{"compound": "Hf₃Ru₃BiAsP", "space_group": "P-6", "method": "PBE", "electronic DOS in a window of about ±0.2 eV centered on the Fermi energy [states/eV per atom]": 0.454}
{"compound": "Li₂HgGeO₄", "space_group": "C222₁", "system": "+3% uniaxial strain along [010]", "method": "PBEsol", "unit-cell edge length a [Å]": 7.482, "cell length b [Å]": 8.510, "lattice constant c [Å]": 6.390, "density [g/cm³]": 5.731, "mean distance to the closest neighbouring atom [Å]": 1.873, "shortest Hg–X distance (X in the first shell) [Å]": 2.211}
{"compound": "IrRhAl₂", "space_group": "P4/mmm", "method": "PET-OMat-S (machine-learned potential)", "VRH shear modulus G [GPa]": 100.0, "Young's modulus E in the Hill approximation [GPa]": 258.6, "elastic stiffness c11 [GPa]": 317.1, "elastic stiffness c12 [GPa]": 153.9, "elastic stiffness c13 [GPa]": 155.3, "elastic stiffness c33 [GPa]": 307.4}
{"compound": "Co₂AgAl", "space_group": "Fm-3m", "method": "LAK", "total magnetic moment per atom [μ_B/atom]": 0.65}
{"compound": "orthorhombic barium metatitanate", "experiment": "volume 12.87 Å³/atom (diffraction)", "method": "PBE", "atomic volume [Å3/atom]": 13.5}
{"compound": "Sc₂InN₃", "space_group": "P-3m1", "method": "PET-MAD-S 1.6 (machine-learned potential)", "elastic stiffness c44 [GPa]": 107.0, "Poisson's ratio (Hill)": 0.227, "aggregate compressional wave velocity VP [km s⁻¹]": 7.915, "polycrystalline transverse sound velocity [km s⁻¹]": 4.703, "Debye temperature ΘD from the average sound velocity [K]": 683.1}
{"compound": "NaNb₄O₅F", "space_group": "P4/mmm", "system": "-2% biaxial strain in the (001) plane", "method": "WC", "calculated E_gap [eV]": 0.00}
{"compound": "wurtzite AlSb", "space_group": "P63mc", "system": "+4.5% shear strain between [11-20] and [0001]", "method": "PET-MAD-S 1.6 (machine-learned potential)", "E_strained − E_unstrained [meV per atom]": 4.407, "shear component of the stress tensor [GPa]": 1.058}
{"compound": "TiSSe", "space_group": "Imm2", "method": "PBE+D3(BJ)", "atomic volume [Å3/atom]": 19.7}
{"compound": "NbCr4C5", "space_group": "R-3m", "method": "PBEsol", "formation enthalpy [eV/atom]": -0.02}
{"compound": "Mg₂Cr₃AlO₈", "space_group": "C2/m", "method": "PBE+U", "total magnetic moment per atom [μ_B/atom]": 0.21}
{"compound": "Ge₂SbGaTe₅", "space_group": "P3m1", "method": "LDA", "electronic DOS in a window of about ±0.4 eV centered on the Fermi energy [states/eV per atom]": 0.388}
{"compound": "yttrium orthotantalate", "space_group": "P-4m2", "system": "at 6 GPa", "experiment": "YTaO4 (phase not stated) at ambient pressure: optical gap 5.0 eV (luminescence excitation spectrum)", "method": "GW (G0W0@LDA)", "remark": "doubtful: the step to a band edge, which was taken from another method's bands, may not hold here", "calculated E_gap [eV]": 3.93}
{"compound": "Pt₄SiGe₃", "space_group": "Pm", "system": "+2% biaxial strain in the (100) plane", "method": "r²SCAN", "largest Pt–ligand distance in the first coordination shell [Å]": 3.144, "strain component in the direction normal to (100) [%]": -2.074}
{"compound": "Eu₄Ti₃O₁₀", "space_group": "I4/mmm", "method": "PBE+U", "total magnetic moment per atom [μ_B/atom]": 1.65}
{"compound": "Sr₃Ti₂RuO₉", "space_group": "P4/mmm", "method": "r2SCAN+rVV10", "total magnetic moment per atom [μ_B/atom]": 0.14}